MACE-MPA-0 (machine-learned potential) predicts that Mn₂YNbO₆ (manganese yttrium niobium oxide) [Cc, #9] (remark: without LO-TO splitting) has a highest phonon wavenumber at q = 0 (without LO–TO splitting) of 662 1/cm.
DFT-r2SCAN predicts that rock salt scandium monoarsenide [Fm3̄m, #225] (remark: without LO-TO splitting) has a highest phonon wavenumber at q = 0 (without LO–TO splitting) of 234 1/cm.
PET-OMAD-S (machine-learned potential) gives Ge10 Si1 Sn1 [Pm, #6] (remark: without LO-TO splitting) a highest phonon wavenumber at q = 0 (without LO–TO splitting) of 370 1/cm.
SevenNet-0 (machine-learned potential) predicts that intermetallic NaAuHg [P6̄m2, #187] (remark: without LO-TO splitting) has a highest phonon wavenumber at q = 0 (without LO–TO splitting) of 125 1/cm.
DFT-PBEsol predicts that Ca₆SnO₈ (calcium tin oxide) [Fm3̄m, #225] (remark: without LO-TO splitting) has a highest phonon wavenumber at q = 0 (without LO–TO splitting) of 522 1/cm.
DFT-PBEsol gives wurtzite indium monoantimonide [P6₃mc, #186] (+2% (0001) biaxial strain) (remark: without LO-TO splitting) a highest phonon wavenumber at q = 0 (without LO–TO splitting) of 167 1/cm. When unstrained InSb (zincblende, F-43m) is measured, the highest zone-centre phonon is 179.6 cm⁻¹ (300 K, polarized micro-Raman).
PET-OMat-S (machine-learned potential) gives B1 C2 Nb1 [P6₃mc, #186] (remark: without LO-TO splitting) a highest phonon wavenumber at q = 0 (without LO–TO splitting) of 808 1/cm.
DFT-PBEsol gives α-CsCl [Pm-3m] (+0.5% biaxial strain in the (111) plane) (remark: without LO-TO splitting) a highest phonon wavenumber at q = 0 (without LO–TO splitting) of 95 1/cm. Experimentally, CsCl (Pm-3m) has a highest zone-centre phonon of 101 cm⁻¹ (film, far-infrared transmission).
PET-MAD-S 1.6 (machine-learned potential) gives AuB3As3 [Pm] (remark: without LO-TO splitting) a highest phonon wavenumber at q = 0 (without LO–TO splitting) of 987 1/cm.
DFT-PBEsol predicts that Bi1 Cl6 Cs1 Rb1 Tl1 [F4̄3m, #216] (remark: without LO-TO splitting) has a highest phonon wavenumber at q = 0 (without LO–TO splitting) of 266 1/cm.
PET-OMAD-S (machine-learned potential) gives As3 Ge5 [P4/mmm, #123] (ordering with P4/mmm symmetry, 58% of pairs unlike) (remark: without LO-TO splitting) a highest phonon wavenumber at q = 0 (without LO–TO splitting) of 173 1/cm.
PET-OMAD-S (machine-learned potential) predicts that ordered Si₀.₅Ge₀.₅ [I4̄m2, #119] (remark: without LO-TO splitting) has a highest phonon wavenumber at q = 0 (without LO–TO splitting) of 467 1/cm. In experiments on Si0.5Ge0.5 (diamond-type random alloy, Fd-3m), the highest zone-centre phonon is 490 cm⁻¹ (film, 300 K, Raman scattering).
PET-MAD-S 1.6+D3(BJ) (machine-learned potential) gives Li₄AgF₅ (lithium silver fluoride) [C2/m, #12] (remark: without LO-TO splitting) a highest phonon wavenumber at q = 0 (without LO–TO splitting) of 554 1/cm.
MACE-MPA-0 (machine-learned potential) predicts that Sb2 Si1 Zn1 [R3m, #160] (remark: without LO-TO splitting) has a highest phonon wavenumber at q = 0 (without LO–TO splitting) of 333 1/cm.
DFT-PBEsol predicts that intermetallic MgAl₃ [Cmmm, #65] (+3% (001) biaxial strain) (remark: without LO-TO splitting) has a highest phonon wavenumber at q = 0 (without LO–TO splitting) of 305 1/cm.
DFT-PBEsol gives rock-salt RbBr [Fm-3m] (+3% biaxial strain in the (110) plane) (remark: without LO-TO splitting) a highest phonon wavenumber at q = 0 (without LO–TO splitting) of 89 1/cm. In the lab, RbBr (Fm-3m) shows a highest zone-centre phonon of 88 cm⁻¹ (film, far-infrared transmission).
MACE-MPA-0 (machine-learned potential) gives VHf2NbO8 [Cmm2] (remark: without LO-TO splitting) a highest phonon wavenumber at q = 0 (without LO–TO splitting) of 746 1/cm.
PET-MAD-S 1.6 (machine-learned potential) predicts that 4H-carborundum (under 10 GPa pressure) (remark: without LO-TO splitting) has a highest phonon wavenumber at q = 0 (without LO–TO splitting) of 949 1/cm. As measured, SiC (3-layer polytype, F-43m) at ambient pressure has a highest zone-centre phonon of 795 cm⁻¹ (Raman).
DFT-PBEsol predicts that platinum monogermanide (PtGe) [Pnma, #62] (constrained to the NiGe lattice) (remark: without LO-TO splitting) has a highest phonon wavenumber at q = 0 (without LO–TO splitting) of 331 1/cm.
SevenNet-l3i5 (machine-learned potential) gives intermetallic IrSn₂ [Fm3̄m, #225] (under 1 GPa pressure) (remark: without LO-TO splitting) a highest phonon wavenumber at q = 0 (without LO–TO splitting) of 96 1/cm.
SevenNet-l3i5+D3(BJ) (machine-learned potential) predicts that ScAl₃O₆ (scandium aluminum oxide) [R3, #146] (remark: without LO-TO splitting) has a highest phonon wavenumber at q = 0 (without LO–TO splitting) of 719 1/cm.
PET-OMat-S (machine-learned potential) gives Hg2MgHfSe4 [P-3m1] (remark: without LO-TO splitting) a highest phonon wavenumber at q = 0 (without LO–TO splitting) of 265 1/cm.
PBE+D3(BJ) predicts that Sb2 Se2 Te1 [R3̄m, #166] (-1% (0001) biaxial strain) (remark: without LO-TO splitting) has a highest phonon wavenumber at q = 0 (without LO–TO splitting) of 197 1/cm.
MACE-MPA-0+D3(BJ) (machine-learned potential) gives YAgTi₂O₆ (yttrium silver titanium oxide) [I4̄2m, #121] (remark: without LO-TO splitting) a highest phonon wavenumber at q = 0 (without LO–TO splitting) of 801 1/cm.
DFT-PBE gives a two-dimensional crystal of molybdenum(IV) selenide (MoSe₂) (-0.5% equibiaxial in-plane strain) (remark: without LO-TO splitting) a highest phonon wavenumber at q = 0 (without LO–TO splitting) of 345 1/cm.
PBE+D3(BJ) gives 3R-MoSSe (+2% [112̄0] uniaxial strain) (remark: without LO-TO splitting) a highest phonon wavenumber at q = 0 (without LO–TO splitting) of 434 1/cm. Experiment gives MoSSe (Janus 2H-type monolayer, P3m1) a highest zone-centre phonon of 444 cm⁻¹ (monolayer, 10 K, Raman).
DFT-PBE predicts that ordered InAs₀.₇₅P₀.₂₅ [P4̄3m, #215] (remark: without LO-TO splitting) has a highest phonon wavenumber at q = 0 (without LO–TO splitting) of 279 1/cm.
DFT-PBEsol gives ordered Cd₀.₅Zn₀.₅F₂ [Cmmm, #65] (-3% [100] uniaxial strain) (remark: without LO-TO splitting) a highest phonon wavenumber at q = 0 (without LO–TO splitting) of 500 1/cm.
DFT-PBE predicts that ordered Mg₀.₅Cd₀.₅S [R3m, #160] (remark: without LO-TO splitting) has a highest phonon wavenumber at q = 0 (without LO–TO splitting) of 325 1/cm.
PET-OMat-S (machine-learned potential) predicts that intermetallic TiNbMo₂ [C2/m, #12] (remark: without LO-TO splitting) has a highest phonon wavenumber at q = 0 (without LO–TO splitting) of 247 1/cm.
DFT-PBEsol gives Al1 As1 Ga2 N4 [P4̄m2, #115] (remark: without LO-TO splitting) a highest phonon wavenumber at q = 0 (without LO–TO splitting) of 674 1/cm.
WC predicts that cadmium monosulfide (CdS) [P6₃mc, #186] (constrained to the CdSe lattice) (remark: without LO-TO splitting) has a highest phonon wavenumber at q = 0 (without LO–TO splitting) of 259 1/cm. As measured, CdS (F-43m) has a highest zone-centre phonon of 246 cm⁻¹ (film, 4.1 nm, 100 K, in situ resonant Raman).